Computed values

| crystal | symmetry | case | theory | remark | result | experiment |
|---|---|---|---|---|---|---|
| MgHfAs2 | I-42d | - | SevenNet-l3i5 (machine-learned potential) | - | bulk modulus 55 GPa | - |
| YRu2Si2 | I4/mmm | neutral Ru vacancy, 25-atom cell, from the pure elements | r2SCAN | - | formation energy 2.63 eV | - |
| Cu3Sn | - | (0001) film, about 8 Å thick, with Rh for the outermost Sn | PBEsol | - | work function 4.93 eV | - |
| phenacite-type Ge3N4 | - | O substituting for N (site 2 of 2), 1/16 substitution | LDA | - | calculated widest gap near the Fermi level 1.504 eV; calculated gap between filled and empty levels 0.000 eV | - |
| VNbO4 | Pmma | - | HSEsol | - | magnetic moment 0.33 μB per atom | - |
| ordered Zr0.5Hf0.5O2 | P-4m2 | neutral Zr vacancy, +1% biaxial strain in the (001) plane, 24-atom supercell | PBEsol | - | mean outward shift of the defect site's first shell of neighbours 0.086 Å; largest shift of a host atom 0.220 Å | - |
| BaNCSI | P21/m | - | PBEsol | - | volume 25.9 Å³ per atom | - |
| ZrW2 | I41/amd | neutral Zr vacancy, in-plane strain: -2.4% biaxial, plane: (001), cell size: 24 atoms, μ_W at the W-rich limit | LAK | doubtful: it includes the strain energy of another functional's geometry | formation energy 6.13 eV | - |
| InAlP2 | Pmc21 | (010) surface, 13.8 Å film | r2SCAN | - | calculated band gap 1.73 eV | Al0.5In0.5P (alloy, F-43m): smallest direct gap = 2.69 eV (film, 5 K) |
| rutile HfO2 (001) surface | P42/mnm | 6.4 Å thin film | r2SCAN | - | surface energy 1.77 J/m² | - |
| NbTiS4 | P-6m2 | neutral Ti vacancy, 24-atom cell | r²SCAN+D3(BJ) | doubtful: the cells may differ in a second way, such as a distortion that only some of them made, so their differences needn't come from the stated change | density of states within about 0.4 eV of the Fermi level 0.540 states/eV per atom | - |
| ordered Hf0.2Zr0.8 | P-6m2 | Y substituting for Hf, Y doping level: 16.7% | r2SCAN | - | lattice constant a 3.252 Å; lattice constant c 25.69 Å; mean distance from the doped site to its 12 nearest neighbours 3.267 Å; change in volume per atom 1.119 % | - |
| Fe3Co2 (010) surface | Fmmm | 6.0 Å thin film | PBEsol | - | largest spin moment on one atom 2.783 μB | - |
| ordered Sn0.5Si0.5O2 (100) surface | P21 | 4.6 Å thin film | PBE+D3(BJ) | doubtful: it includes the strain energy of another functional's geometry | surface energy 0.49 J/m² | - |
| MgZn2Te3 (11-20) surface | P3m1 | 6.5 Å thin film | PBEsol | - | electron affinity 3.68 eV | - |
| GaS | R-3m | two-dimensional (2D) nanosheet, 3-layer-thick film | LDA | - | electron affinity 4.30 eV | - |